Simulation summary

At the PBEsol level, zinc-blende BP in F-43m shows a shear modulus (VRH average) of 163.0 GPa, a polycrystalline Young's modulus (Hill) of 370.4 GPa, a C11 of 346.3 GPa, a C12 of 81.62 GPa and a C44 of 187.3 GPa. As measured, BP (F-43m) has a shear modulus of 136 GPa, a Young's modulus of 324 GPa, a C11 of 315 GPa (cubic, single crystal, 298 K), a C12 of 100 GPa (293 K) and a C44 of 160 GPa (293 K). At the PET-OMat-S (machine-learned potential) level, tetragonal PtPdSi in I-4m2 (remark: doubtful) shows a shear modulus (VRH average) of 34.53 GPa, a polycrystalline Young's modulus (Hill) of 97.11 GPa, a C11 of 224.3 GPa, a C12 of 136.2 GPa, a C13 of 155.7 GPa and a C33 of 208.1 GPa. At the SevenNet-l3i5 (machine-learned potential) level, TaWC in P3m1 shows a shear modulus (VRH average) of 77.76 GPa, a polycrystalline Young's modulus (Hill) of 208.7 GPa, a C11 of 303.6 GPa, a C12 of 153.4 GPa, a C13 of 184.7 GPa and a C33 of 341.7 GPa. According to PBEsol, trigonal MgZn5O6 in P3m1 has a shear modulus (VRH average) of 41.32 GPa, a polycrystalline Young's modulus (Hill) of 112.9 GPa, a C11 of 201.1 GPa, a C12 of 119.9 GPa and a C13 of 104.7 GPa. At the MACE-MPA-0 (machine-learned potential) level, monoclinic TaMo7 in C2/m shows a shear modulus (VRH average) of 111.0 GPa, a polycrystalline Young's modulus (Hill) of 297.7 GPa, a Poisson's ratio from the Hill-averaged bulk and shear moduli of 0.341, a polycrystalline P-wave velocity of 6.443 km s⁻¹, a polycrystalline transverse sound velocity of 3.169 km s⁻¹ and a Debye temperature from elastic wave velocities of 420.4 K. At the SevenNet-0 (machine-learned potential) level, orthorhombic ordered Hf0.25Zr0.75S2 in Amm2 shows a shear modulus (VRH average) of 19.37 GPa and a polycrystalline Young's modulus (Hill) of 55.05 GPa. At the GFN1-xTB (tight binding) level, trigonal Ge3C in P3m1 shows a shear modulus (VRH average) of 35.90 GPa, a polycrystalline Young's modulus (Hill) of 95.71 GPa, a C11 of 133.6 GPa, a C12 of 78.99 GPa, a C13 of 60.42 GPa and a C33 of 198.1 GPa. According to PET-MAD-S 1.6 (machine-learned potential), rhombohedral HgCdSeTe in R3m has a shear modulus (VRH average) of 12.35 GPa, a polycrystalline Young's modulus (Hill) of 33.77 GPa, a C11 of 62.94 GPa, a C12 of 32.65 GPa, a C13 of 31.29 GPa and a C33 of 63.26 GPa. At the SevenNet-0 (machine-learned potential) level, orthorhombic VCo2NiSi2 in Pmc21 shows a shear modulus (VRH average) of 51.91 GPa, a polycrystalline Young's modulus (Hill) of 142.7 GPa, a Poisson's ratio from the Hill-averaged bulk and shear moduli of 0.374, a polycrystalline P-wave velocity of 6.192 km s⁻¹, a polycrystalline transverse sound velocity of 2.776 km s⁻¹ and a Debye temperature from elastic wave velocities of 411.2 K. According to PBE, tetragonal Hf2Si2SeS in P4mm (remark: doubtful) has a shear modulus (VRH average) of 75.60 GPa, a polycrystalline Young's modulus (Hill) of 184.9 GPa, a C11 of 245.7 GPa, a C12 of 69.57 GPa, a C13 of 82.28 GPa and a C33 of 111.2 GPa. At the optB88-vdW level, rock-salt SnTe in Fm-3m shows a shear modulus (VRH average) of 25.88 GPa, a polycrystalline Young's modulus (Hill) of 63.45 GPa, a C11 of 112.2 GPa, a C12 of 1.81 GPa and a C44 of 14.73 GPa. In experiments on it, the shear modulus is 20.8 GPa (isotropic average of measured elastic constants), the Young's modulus is 51.2 GPa (ultrasonic pulse echo), the C11 is 112.5 GPa (298 K), the C12 is 2.1 GPa (cubic, 293 K) and the C44 is 9.69 GPa (298 K). At the LDA level, rhombohedral ordered InTe0.5Se0.5 in R3m (remark: doubtful) shows a shear modulus (VRH average) of 14.25 GPa, a polycrystalline Young's modulus (Hill) of 36.49 GPa, a C11 of 63.50 GPa, a C12 of 20.43 GPa, a C13 of 15.47 GPa and a C33 of 33.44 GPa. According to PET-OMat-S (machine-learned potential), cubic LiAg3Cl4 in P-43m has a shear modulus (VRH average) of 4.58 GPa, a polycrystalline Young's modulus (Hill) of 13.02 GPa, a C11 of 30.72 GPa, a C12 of 25.79 GPa, a C44 of 6.94 GPa and a Poisson's ratio from the Hill-averaged bulk and shear moduli of 0.421. According to PBE, wurtzite HgTe in P63mc (remark: doubtful) has a shear modulus (VRH average) of 9.06 GPa, a polycrystalline Young's modulus (Hill) of 25.36 GPa, a C33 of 67.48 GPa, a C44 of 6.64 GPa, a polycrystalline transverse sound velocity of 1.104 km s⁻¹ and a Debye temperature from elastic wave velocities of 112.0 K. Experiment gives HgTe (F-43m) a shear modulus of 14.7 GPa and a Young's modulus of 39.4 GPa (290 K, Hill average from single-crystal stiffnesses). Experiment gives HgTe (zincblende, F-43m) a Debye temperature of 143 K (T → 0 limit, from elastic constants, ultrasonic pulse superposition). According to MACE-MPA-0 (machine-learned potential), Cd4SSeTe2 in P3m1 has a shear modulus (VRH average) of 13.18 GPa, a polycrystalline Young's modulus (Hill) of 35.43 GPa, a C11 of 55.64 GPa, a C12 of 30.84 GPa, a C13 of 24.64 GPa and a C33 of 68.97 GPa. According to MACE-MPA-0 (machine-learned potential), hexagonal In2GaAlO6 in P-6m2 has a shear modulus (VRH average) of 77.39 GPa, a polycrystalline Young's modulus (Hill) of 201.2 GPa, a C11 of 255.0 GPa, a C12 of 135.4 GPa, a C13 of 114.9 GPa and a C33 of 269.1 GPa. According to MACE-MPA-0 (machine-learned potential), rhombohedral In2GaAlS6 in R3 has a shear modulus (VRH average) of 16.92 GPa, a polycrystalline Young's modulus (Hill) of 47.05 GPa, a C11 of 118.7 GPa, a C12 of 71.29 GPa, a C13 of 39.34 GPa and a C33 of 111.5 GPa. According to SevenNet-l3i5 (machine-learned potential), trigonal MnVAsSb in P3m1 has a shear modulus (VRH average) of 30.15 GPa, a polycrystalline Young's modulus (Hill) of 80.89 GPa, a C11 of 104.3 GPa, a C12 of 63.41 GPa, a C13 of 78.35 GPa and a C33 of 130.7 GPa. According to MACE-MPA-0 (machine-learned potential), cubic ScSn3As4 in Pm-3m has a shear modulus (VRH average) of 34.69 GPa, a polycrystalline Young's modulus (Hill) of 89.81 GPa, a C11 of 160.7 GPa, a C12 of 28.82 GPa and a C44 of 21.90 GPa. According to MACE-MPA-0 (machine-learned potential), tetragonal Co3Pt3PdZn in P4mm has a shear modulus (VRH average) of 91.18 GPa, a polycrystalline Young's modulus (Hill) of 239.3 GPa, a C11 of 362.7 GPa, a C12 of 103.3 GPa, a C13 of 176.3 GPa and a C33 of 277.1 GPa. At the PBE level, tetragonal ordered Cd0.5Zn0.5Te in P-4m2 shows a shear modulus (VRH average) of 17.50 GPa, a polycrystalline Young's modulus (Hill) of 45.86 GPa, a C11 of 67.15 GPa, a C12 of 20.07 GPa and a C13 of 32.99 GPa. According to Tersoff (force field), 2H-Si has a shear modulus (VRH average) of 51.96 GPa, a polycrystalline Young's modulus (Hill) of 132.4 GPa, a C11 of 172.3 GPa, a C12 of 69.27 GPa, a C13 of 51.79 GPa and a C33 of 189.8 GPa. As measured, Si (Fd-3m) has a shear modulus of 66.5 GPa and a Young's modulus of 160 GPa (roughly). According to CHGNet 0.3.0 (machine-learned potential), cubic perovskite CaSnO3 has a shear modulus (VRH average) of 70.51 GPa, a polycrystalline Young's modulus (Hill) of 187.7 GPa, a C11 of 328.2 GPa, a C12 of 114.1 GPa, a C44 of 53.00 GPa and a Poisson's ratio from the Hill-averaged bulk and shear moduli of 0.331. Experimentally, CaSnO3 (Pnma) has a shear modulus of 89.3 GPa (powder, ultrasonic interferometry). According to SevenNet-l3i5 (machine-learned potential), hexagonal Zn4InAlO7 in P63/mmc has a shear modulus (VRH average) of 49.28 GPa, a polycrystalline Young's modulus (Hill) of 132.9 GPa, a C11 of 210.7 GPa, a C12 of 118.7 GPa, a C13 of 102.0 GPa and a C33 of 249.6 GPa.